Computed values

sodium manganese fluoride (Na2MnF5) (P-1)
functional: r2SCAN+U+rVV10
volume: 13.8 Å³/atom

radium azide (Ra(N3)2) (C2/m)
functional: r2SCAN meta-GGA
volume: 18.8 Å³/atom

PoSeS (R3m)
functional: r2SCAN+rVV10
volume: 28.2 Å³/atom

RbPt4Tl (Cmmm)
functional: DFT-LDA
volume: 22.5 Å³/atom

Lu6B14O21Cl18 (P1)
functional: r2SCAN+rVV10
volume: 17.9 Å³/atom

titanium(III) chloride (TiCl3) (Cc)
functional: r2SCAN+U+rVV10
volume: 23.3 Å³/atom
measured: TiCl3 (R-3): volume 24.04 Å³/atom (diffraction)

La3GdO4Cl4 (Pmm2)
functional: r2SCAN meta-GGA
volume: 19.1 Å³/atom

GaAsSe (P213)
functional: DFT (PBE)
volume: 21.7 Å³/atom

ZnMn2PN4 (I-42m)
functional: r2SCAN meta-GGA
volume: 10.9 Å³/atom

palladium indium iodide (PdIn2I8) (C2/m)
functional: optB86b-vdW
volume: 41.1 Å³/atom

hafnium orthosilicate (HfSiO4) (Cmcm)
functional: DFT (PBE)
volume: 11.4 Å³/atom
measured: HfSiO4 (I41/amd): volume 10.73 Å³/atom (diffraction)

cubic Rb3Bi
functional: r2SCAN meta-GGA
volume: 45.5 Å³/atom

Cs3Au5Te4 (C2/m)
functional: r2SCAN+rVV10
volume: 38.6 Å³/atom

Ti3Cr3Si2B (P-62m)
functional: r2SCAN meta-GGA
volume: 12.9 Å³/atom

rhodium lead bismuth antimonide (Rh4PbBiSb2) (Pm), ISPIN = 1
functional: r2SCAN meta-GGA
volume: 19.7 Å³/atom

iron gallium iridium oxide (Fe2GaIrO6) (R3)
functional: r2SCAN meta-GGA
volume: 10.2 Å³/atom